{"formula": "fluorite CdF2", "sg": "Fm-3m", "case": "at 3 GPa", "lab value": "CdF2 (Fm-3m) at ambient pressure: volume 13.03 Å³/atom (diffraction)", "xc": "LDA", "volume per atom [A^3/atom]": 12.1}
{"formula": "La4Zr3O12", "sg": "R-3", "case": "+1.6% biaxial strain in the (10-10) plane, other dimensions held", "xc": "PBE", "electron effective mass [m0]": 1.77}
{"formula": "rock-salt ZnO", "sg": "Fm-3m", "lab value": "ZnO (P63mc): band gap 3.4 eV (0 K)", "xc": "vdW-DF-C09", "calculated electronic band gap [eV]": 1.13}
{"formula": "cubic aluminium antimonide", "case": "+3% biaxial strain in the (111) plane", "lab value": "unstrained AlSb (F-43m): volume 28.86 Å³/atom (diffraction)", "xc": "PBE", "volume per atom [A^3/atom]": 31.5}
{"formula": "WMoS2Se2", "sg": "P3m1", "case": "-1.2% biaxial strain in the (0001) plane", "xc": "PBE+D3(BJ)", "lowest Γ-point phonon frequency excluding acoustic modes (imaginary reported as negative) [cm^-1]": 30.71, "average electronic part of the relative permittivity": 12.95, "n∞ (orientational average)": 3.599}
{"formula": "Pt3Cd3Ga2", "sg": "Pmm2", "xc": "optB86b-vdW", "calculated electronic band gap [eV]": 0.00}
{"formula": "ZnAlC", "sg": "F-43m", "xc": "optB88-vdW", "volume per atom [A^3/atom]": 12.5}
{"formula": "MoNiSi", "sg": "F-43m", "xc": "SevenNet-0 (machine-learned potential)", "lowest Γ-point phonon frequency excluding acoustic modes (imaginary reported as negative) [cm^-1]": 188.4}
{"formula": "Au3Sn", "sg": "Pm-3m", "xc": "PBEsol", "lowest Γ-point phonon frequency excluding acoustic modes (imaginary reported as negative) [cm^-1]": 47.39}
{"formula": "MoSeTe", "case": "sheet", "xc": "HSE06", "valence band maximum below the vacuum level [eV]": 5.38}
{"formula": "VNi4Si10", "sg": "R-3m", "xc": "revPBE", "volume per atom [A^3/atom]": 14.1}
{"formula": "Sr2PdO3", "sg": "Immm", "case": "-1% uniaxial strain along [001]", "xc": "WC", "remark": "without LO-TO splitting", "highest Γ-point phonon frequency [cm^-1]": 653}
{"formula": "ZrSi2O6", "sg": "C222", "case": "at 8 GPa", "xc": "HSE06@PBE", "calculated min. direct gap [eV]": 6.981}
{"formula": "Ir2Al9", "sg": "P2_1/c", "xc": "PW91", "remark": "doubtful: it includes the strain energy of another functional's geometry", "ΔHf [eV atom⁻¹]": -0.53}
{"formula": "L11 NiCu", "sg": "R-3m", "case": "-2.4% uniaxial strain along [1-100]", "xc": "PET-MAD-S 1.6 (machine-learned potential)", "E_strain [meV/atom]": 4.432, "longitudinal stress in uniaxial tension (+) or compression (−) [GPa]": -5.378}
{"formula": "Ni4AgCuSn2", "sg": "P4/mmm", "xc": "PET-OMat-S (machine-learned potential)", "bulk modulus B [GPa]": 141}
{"formula": "MgCo6Si4Ge2", "sg": "P3m1", "case": "+1% biaxial strain in the (0001) plane", "xc": "PBEsol", "average DOS within approximately ±0.4 eV of the Fermi level [states/eV per atom]": 0.505, "E_strain [meV/atom]": 2.919, "average in-plane stress (tensile positive) [GPa]": 3.980}
{"formula": "MoReS3Se", "sg": "P3m1", "case": "+1.5% biaxial strain in the (0001) plane", "xc": "PBE+D3(BJ)", "unit-cell parameter a [angstrom]": 3.182, "unit cell dimension c [angstrom]": 12.20, "mass density [g/cm3]": 7.099, "⟨dNN⟩ [angstrom]": 2.422, "minimum distance from S to its nearest neighbors [angstrom]": 2.367, "distance from S to its farthest first-shell neighbor [angstrom]": 2.410}
{"formula": "Mg2CdZnO4", "sg": "P4/mmm", "case": "+2% biaxial strain in the (110) plane", "xc": "HSE06@PBE", "calculated electronic band gap [eV]": 1.67}
{"formula": "InGa2PAs2", "sg": "P3m1", "xc": "LDA", "bulk modulus B [GPa]": 71}
{"formula": "GaAlO3", "sg": "Cm", "case": "+1.5% biaxial strain in the (001) plane", "xc": "PBEsol", "E_strain [meV/atom]": 4.933, "average in-plane stress (tensile positive) [GPa]": 5.260}
{"formula": "Cu6AlGe", "sg": "Pmm2", "case": "-2% biaxial strain in the (100) plane", "xc": "PBEsol", "distance from Cu to its farthest first-shell neighbor [angstrom]": 2.590, "lattice strain perpendicular to the (100) planes [%]": 1.494}
{"formula": "InAlPSb", "sg": "P3m1", "xc": "optB86b-vdW", "average DOS within approximately ±0.2 eV of the Fermi level [states/eV per atom]": 0.085}
{"formula": "TaMoS4", "sg": "P-6m2", "case": "+1.5% biaxial strain in the (0001) plane, other dimensions held", "xc": "PBEsol+SOC", "calculated electronic band gap [eV]": 0.00}